DFT results

Within PBEsol, TaZrN2 in P-6 is found to have a volume of 11.9 Å3/atom.
Sn2Ge2SeTe3 in Cm (+1.5% uniaxial strain along [001]) was studied in r2SCAN, where its volume equals 29.7 Å3/atom.
cubic CoCr2O4 in No. 216 (-0.75% biaxial strain in the (111) plane) was studied in PBE, where its volume equals 10.4 Å3/atom. In the lab, unstrained CoCr2O4 (Fd-3m) shows a volume of 10.34 Å³/atom (diffraction).
NaLiBi2O6 in R32 was studied in SevenNet-0+D3(BJ) (machine-learned potential), where its volume equals 13.0 Å3/atom.
Within PET-OMAD-S (machine-learned potential), monoclinic Ga8As5Sb3 in No. 8 (+0.5% uniaxial strain along [001]) is found to have a volume of 24.9 Å3/atom.
Within PBEsol, monoclinic In2Ga3As5 in No. 5 is found to have a volume of 24.8 Å3/atom.
MnO in P42/mmc was studied in PET-OMat-S (machine-learned potential) (remark: not the ground state), where its volume equals 14.0 Å3/atom. Experimentally, MnO (Fm-3m) has a volume of 11.02 Å³/atom (diffraction).
monoclinic Zr2SnPtS8 in No. 12 (C2/m order with 67% unlike pairs) was studied in GFN1-xTB (tight binding), where its volume equals 20.3 Å3/atom.